Simulation summary

Cr3I7Te (space group P3m1) / r²SCAN+rVV10 / magnetic moment per atom: 0.82 μB per atom
Li3Ni3O8Re (space group R-3m) / r²SCAN+U / maximum on-site magnetic moment: 1.63 μB / magnetic polarization J: 0.00 T / lowest energy among non-FM spin configurations, referenced to FM: -17 meV per magnetic atom
Co2Cs5F12 (space group R3m) / r²SCAN+U (remark: the magnetic order is undecided) / maximum on-site magnetic moment: 0.91 μB / magnetic polarization J: 0.03 T / lowest energy among non-FM spin configurations, referenced to FM: 0.0 meV per magnetic atom
Cs2GaNaP2 (space group Ibam) / HSEsol / theoretical energy band gap: 2.11 eV
NaPZn (space group P2_13) / HSEsol / atomic volume: 20.6 Å3/atom
CsSrBr3 (cesium strontium bromide) (space group Pnma) / r2SCAN / theoretical density: 3.72 g/cc / cohesive energy per atom: 3.59 eV atom⁻¹
B6TaTiZr (space group P-6m2) / r2SCAN / K_0: 272 GPa
V5CN4 (space group Amm2) / PBE / theoretical energy band gap: 0.00 eV
B2BaHfO6 (space group R-3m) / PBE / atomic volume: 13.4 Å3/atom; vs measured: B2BaHfO6 (R3c): volume = 13.00 Å³/atom (295 K, diffraction)
F6GeLiNa (space group P321) / r²SCANh / magnetic moment per atom: 0.00 μB per atom
KVO3 (potassium metavanadate) (space group P2_1) / r²SCAN+rVV10 / E_form: -2.53 eV atom⁻¹; vs measured: KVO3 (orthorhombic, Pbcm): formation enthalpy = -1170 kJ/mol
Si5Sr3 (space group P-62m) / PBE / E_form: -0.38 eV atom⁻¹
CdF6Tl4 (space group I4/mmm) / HSEsol / theoretical energy band gap: 3.68 eV
FeCoP (space group P4/nmm) / r2SCAN / magnetisation μ_0M computed with the r²SCAN functional: 0.00 T
AlCrLi3N4 (space group P-42m) / r2SCAN / magnetic moment per atom: 0.00 μB per atom
IrLaOsSi2 (space group P4/nmm) / r2SCAN / E_form: -0.94 eV atom⁻¹
Cl2Hg7O6 (space group P-1) / r²SCAN+rVV10 / theoretical density: 9.58 g/cc / energy above the lowest-energy combination of other phases: 33 meV per atom / cohesive energy per atom: 2.17 eV atom⁻¹
PaRbS3 (space group Pm-3m), element: Rb / r²SCAN+rVV10, harmonic / lowest zone-center optical phonon frequency from r2SCAN (imaginary modes shown as negative): 62 cm⁻¹ / r2SCAN maximum zone-center phonon frequency without the nonanalytic correction: 291 cm⁻¹ / minimum r2SCAN phonon frequency at cell-doubling zone-boundary points (negative if imaginary): -30 cm⁻¹ / r²SCAN minimum phonon frequency (negative if imaginary, otherwise set to 0): -30 cm⁻¹ / highest r2SCAN phonon frequency: 443 cm⁻¹ / r2SCAN octahedral tilt mode frequency (negative if imaginary): -30 cm⁻¹
HgPu3Ru2 (space group P4/mmm) / PBE / magnetic moment per atom: 1.47 μB per atom
TlMnZrF7 (space group Cmcm) / r²SCAN+U / theoretical density: 5.29 g/cc / energy above the lowest-energy combination of other phases: -7 meV per atom
As2CuInS6 (space group P31c) / r²SCAN+rVV10 / E_form: -0.25 eV atom⁻¹
LaSbTe (space group Pnma) / HSE06 / theoretical energy band gap: 0.47 eV
CsYCdTe3 (space group R3m), compare: structure / PBEsol against the same structure / PBEsol total energy minus that of the lower structure in the attempt's report: 44 meV per atom
AuCuTe2Tl2 (space group Pmn2_1) / r²SCAN+rVV10 / theoretical density: 9.83 g/cc / energy above the lowest-energy combination of other phases: 37 meV per atom / cohesive energy per atom: 3.13 eV atom⁻¹
Ba18Dy7Ga5O36 (space group P-3) / HSE06 / theoretical density: 6.99 g/cc / energy above the lowest-energy combination of other phases: 40 meV per atom
F6RhSr (space group R-3) / r2SCAN / theoretical density: 4.08 g/cc / cohesive energy per atom: 4.24 eV atom⁻¹
Pb2SmTl (space group P4/mmm) / r2SCAN (remark: 4f moments left out) / magnetic moment per atom: 0.00 μB per atom
Lu2Fe3Co (space group Pmna) / r2SCAN / atomic volume: 15.4 Å3/atom
HgTh2N2S2 (space group C2/m) / r²SCAN+rVV10 / magnetic moment per atom: 0.00 μB per atom
Al2ClFO2 (space group P-1) / r²SCAN+rVV10 / theoretical density: 2.86 g/cc / energy above the lowest-energy combination of other phases: 34 meV per atom / cohesive energy per atom: 5.68 eV atom⁻¹
AsCrNb (space group Pnma) / PBE / E_form: -0.36 eV atom⁻¹
SrN2 (space group I4/mmm) / HSE06 / E_form: -0.44 eV atom⁻¹